Calculations on HfNbMn2 (P4/mmm) with DFT (PBEsol) yield a net moment of 0.1 μB per atom.

Calculations on the (110) surface of ZnInSn (F-43m) (18.6 Å film) with DFT (PBEsol) yield a surface energy of 0.5 J/m².

With RS-DDH, we obtain for Hf substituting for Ti in Zr2TiSiO8 (Cmm2) (1 in 4) a calculated widest gap near the Fermi level of 4.264 eV and a calculated gap between filled and empty levels of 4.264 eV.

Calculations on orthorhombic HfZrBi(100) (No. 62) (11.2 Å thin film) with hybrid DFT (HSE06) yield a work function of 3.1 eV.

Calculations on the (10-10) surface of Al2GaB3N6 (P31m) (8.6 Å film) with DFT (r2SCAN) yield an electron affinity of 2.2 eV.

With HSE06+D3, we obtain for monoclinic Zr2TiS3Se3 (No. 8) a volume of 23 Å³ per atom.

Calculations on tetragonal AuZn2Ga(110) (No. 123) (12.3 Å thin film) with DFT (PBEsol) yield a work function of 4.4 eV.

With DFT (PBEsol), we obtain for monoclinic Rb2SrZn2Se2S2 (No. 8) a volume of 27 Å³ per atom.

Calculations on brownmillerite-type Ca2Al2O5 with TPSSh yield a calculated band gap of 4.7 eV.

With HSE12s, we obtain for the (010) surface of Au3Ag4 (Immm) (4.1 Å film) a calculated band gap of 0.0 eV.

Calculations on the (010) surface of In3Ga2P2As3 (Cm) (6.2 Å film) with DFT-LDA yield an electron affinity of 4.8 eV.

Calculations on the neutral v_O defect (site 5 of 5) in triclinic ZnMnSiO5 (No. 2) (simulation box of 32 atoms) with DD-r2SCANH (remark: not the ground state) yield a calculated gap between filled and empty levels of 2.271 eV, a net spin moment of the cell of 14 μB and a largest spin moment on one atom of 3.445 μB.

Calculations on the neutral v_As defect (4-fold site) in trigonal Al3B3P4As2 (No. 156) (simulation box of 48 atoms) with DFT-LDA (remark: doubtful: the moment doesn't fit the electron count, so bands are partly filled on this k-mesh) yield a net spin moment of the cell of 0.560 μB and a largest spin moment on one atom of 0.386 μB.

With DFT (PBEsol), we obtain for rhombohedral Ti3TaC2N2 (No. 166) an elastic constant C33 of 534.7 GPa, an elastic constant C44 of 227.7 GPa, a Poisson's ratio (Hill average) of 0.218, a longitudinal speed of sound in a polycrystal of 8.537 km/s, a transverse speed of sound in a polycrystal of 5.127 km/s and an elastic Debye temperature of 786.8 K.

With DD-r2SCANH, we obtain for tetragonal Ga2Te5 (No. 87) a calculated widest gap near the Fermi level of 1.644 eV and a calculated gap between filled and empty levels of 1.644 eV. Measurements on Ga2Te5 (I4/m) find a smallest direct gap of 1.36 eV (film, optical absorption corrected for scattering).

Calculations on half-Heusler MnPtSn (F-43m) with DFT (PBEsol) yield a volume of 19 Å³ per atom. When MnPtSn (F-43m) is measured, the volume is 20.48 Å³/atom (diffraction).

Calculations on a neutral Ga vacancy (site 2 of 2) in Ga2NAs (Pmc21) (32-atom cell, from the pure elements) with PET-OMat-S (machine-learned potential) yield a defect formation energy of 2.4 eV.

With hybrid DFT (HSE06), we obtain for the Zn_Cu defect (site 2 of 2) in monoclinic Cu2I3 (No. 9) (1 out of 12) a density of states within about 0.4 eV of the Fermi level of 0.652 states/eV per atom.

With DFT (PBEsol), we obtain for the Mg_Sr defect in tetragonal Sr2PdAg (No. 123) (1 out of 16) a density of states within about 0.4 eV of the Fermi level of 0.458 states/eV per atom.

With LAK, we obtain for the In_Sn defect in NiAs-type SnCu (No. 194) (25% In substitution) a density of states within about 0.4 eV of the Fermi level of 0.281 states/eV per atom.

With hybrid DFT (HSE06), we obtain for the neutral In_i defect in tetragonal In9Sn2Bi (No. 123) (simulation box of 24 atoms) a density of states within about 0.4 eV of the Fermi level of 0.418 states/eV per atom.

Calculations on the (0001) surface of RhCu2 (P-3m1) (12.5 Å film) with DFT (PBEsol) yield a density of states within about 0.2 eV of the Fermi level of 0.887 states/eV per atom.

With SCAN+rVV10, we obtain for the neutral v_In defect (site 1 of 3) in orthorhombic In2GaP3 (No. 25) (simulation box of 24 atoms) (remark: doubtful: the moment doesn't fit the electron count, so bands are partly filled on this k-mesh) a net spin moment of the cell of 1.333 μB and a largest spin moment on one atom of 0.150 μB.

With r2SCAN+D3(BJ), we obtain for a sheet of rhombohedral CdCl2 (No. 166) (thickness of 5 layers) an electron affinity of 4.0 eV.

Calculations on tetragonal ordered Mg0.5Hg0.5Se(110) (No. 122) (4.2 Å thin film) with HSE12 yield a calculated band gap of 3.1 eV.

With hybrid DFT (HSE06), we obtain for monoclinic CsRbK2Pd2Te4 (No. 5) a lattice constant a of 9.118 Å, a lattice constant b of 10.74 Å, a lattice constant c of 8.099 Å, a density of 4.772 g/cm³, a mean distance to the nearest neighbour of 3.058 Å and a mean distance from Pd to its 4 nearest neighbours of 2.659 Å.

Calculations on tetragonal Ta8Ru (No. 139) with DFT (r2SCAN) yield a lattice constant a of 9.845 Å, a lattice constant c of 3.248 Å, a density of 16.34 g/cm³, a mean distance to the nearest neighbour of 2.810 Å and a mean distance from Ta to its 8 nearest neighbours of 2.838 Å.

With hybrid DFT (HSE06), we obtain for tetragonal Ti3InAl2(110) (No. 123) (8.1 Å thin film) (remark: doubtful: it includes the strain energy of another functional's geometry) a surface energy of 1.7 J/m².

With r2SCAN+SOC, we obtain for a sheet of monoclinic TaWS2Se2 (No. 8) (thickness of 3 layers) a density of states within about 0.2 eV of the Fermi level of 0.407 states/eV per atom.

With rMS-RPBEl, we obtain for a neutral Cl interstitial in TcCl3 (C2/m) (32-atom cell) a density of states within about 0.4 eV of the Fermi level of 0.580 states/eV per atom.

Calculations on tetragonal YNiSiN(100) (No. 129) (3.6 Å thin film) with PBEsol+DMFT yield a largest lasting moment of a d shell in the paramagnet of 0.053 μB, a largest instantaneous moment of a d shell of 0.970 μB and a mass enhancement of the quasiparticles of 1.124.

With DFT (PBEsol), we obtain for the Co_Zn defect (site 2 of 3) in orthorhombic Y2AgZn4Al3 (No. 21) (1 out of 12) (remark: doubtful) a substitution energy of 0.1 eV.